First-principles data

Experiment gives KHF2 (I4/mcm) a formation enthalpy of -927.8 kJ/mol (298.15 K, evaluated thermochemical table).
Q: What does rVV10 give for α-KHF$_2$ (I4/mcm)?
A: The energy of formation is -2.4 eV per atom.

When Co4Nb2O9 (P-3c1) is measured, the volume is 10.93 Å³/atom (297 K, diffraction).
Q: What does revPBE+D3 give for Co4Nb2O9 (P-3c1) (remark: D3 may have made this false)?
A: The volume is 11 Å³ per atom.

Q: What does HSE give for kesterite copper zinc germanium sulfide?
A: The volume is 19 Å³ per atom.

Task: estimate the PBE+D3 result for θ-Fe$_4$Al$_{13}$.
Answer: energy of formation -0.3 eV per atom

In the lab, CaMgSi2O6 (C2/c) shows a volume of 10.98 Å³/atom (diffraction).
Q: What does revPBE give for clinopyroxene CaMgSi$_2$O$_6$?
A: The volume is 12 Å³ per atom.

Task: estimate the r2SCAN0 result for EuCdGeS4 (Ama2).
Answer: spin moment of Eu 6.93 μB

Q: What does revTPSS give for thiospinel CuV$_2$S$_4$?
A: The energy of formation is -0.8 eV per atom.

In experiments on Ba3V4O13 (C2/c), the volume is 16.68 Å³/atom (diffraction).
Q: What does BLYP give for Ba3V4O13 (C2/c) (remark: it relaxed far from the starting structure)?
A: The volume is 18 Å³ per atom.

When CuB2O4 (I-42d) is measured, the optical gap is 4.0 eV (roughly, the edge of charge-transfer absorption, at an unstated temperature).
Task: estimate the B3LYP result for santarosaite (copper metaborate).
Answer: calculated least direct gap 3.64 eV

When NbCr2 (Fd-3m) is measured, the shear modulus is 79.6 GPa (experiment quoted from Chu et al. 1995), the Young's modulus is 220 GPa (Laves) and the Poisson's ratio is 0.34 (experiment quoted from Chu et al. 1995).
Task: estimate the GGA-PBEsol result for cubic Laves phase NbCr$_2$.
Answer: isotropic shear modulus 65.4 GPa, isotropic Young's modulus 180 GPa, isotropic Poisson's ratio 0.378, elastic constant C11 325 GPa, elastic constant C12 208 GPa and elastic constant C13 208 GPa

Measurements on Co2SiO4 (Pnma) find a shear modulus of 62 GPa (olivine, single crystal, 298 K, Hill average of single-crystal constants, resonance) and a Poisson's ratio of 0.317 (300 K, isotropic aggregate average, from elastic constants).
Q: What does r2SCAN+rVV10 give for olivine Co$_2$SiO$_4$?
A: The isotropic shear modulus is 63.7 GPa, the isotropic Young's modulus is 168 GPa, the isotropic Poisson's ratio is 0.321, the elastic constant C11 is 205 GPa, the elastic constant C12 is 108 GPa and the elastic constant C13 is 116 GPa.

In experiments on HfGeO4 (I41/a), a = 4.862 Å (scheelite, X-ray diffraction).
Task: estimate the RPBE result for HfGeO$_4$ (I4$_1$/a).
Answer: lattice constant a 4.931 Å and lattice constant c 10.760 Å

Task: estimate the revPBE result for pyrite-type SiP2 (Pa-3).
Answer: energy of formation -0.1 eV per atom

Task: estimate the LDA result for Ag$_7$PbP$_3$S$_{12}$ (P2$_1$/c).
Answer: energy of formation -0.2 eV per atom

Q: What does vdW-DF2 give for η′-Cu$_6$Sn$_5$?
A: The elastic constant C33 is 72.9 GPa, the elastic constant C44 is 12.7 GPa and the elastic constant C66 is 20.1 GPa.

In the lab, HfN (Fm-3m) shows a volume of 11.53 Å³/atom (diffraction).
Q: What does AM05 give for rock-salt HfN (Fm-3m)?
A: The volume is 11 Å³ per atom.

Measurements on LaNbO4 (C2/c) find a band gap of 4.35 eV (monoclinic fergusonite, powder, UV-vis diffuse reflectance).
Q: What does r2SCAN+D3 give for fergusonite LaNbO$_4$ (C2/c)?
A: The calculated band gap is 4.2 eV.

In the lab, Li2In2GeSe6 (Cc) shows a band gap of 2.3 eV.
Q: What does optB88-vdW give for Li$_2$In$_2$GeSe$_6$ (Cc)?
A: The calculated band gap is 1.1 eV.

Q: What does HSE give for CuSO$_4$ (Pnma) (geometry: r2SCAN-rVV10) (remark: on the structure from r²SCAN+rVV10)?
A: The electronic permittivity is 3.03.

Q: What does BLYP give for LaCoGe3 (I4mm)?
A: The net moment is 0.0 μB per atom.

Q: What does r2SCAN+D3 give for delafossite CoPdO2 (R-3m)?
A: The volume is 10 Å³ per atom.

Task: estimate the HSE06+D3 result for filled skutterudite PrFe$_4$P$_{12}$.
Answer: energy of formation -0.6 eV per atom

Q: What does QSGW with the vertex give for cubic SrF$_2$ (Fm-3m) (r2SCAN-optimized structure)?
A: The calculated least direct gap is 12.37 eV.

Q: What does HSE give for C40 VSi2 (P6422)?
A: The spin moment of V is 0.42 μB.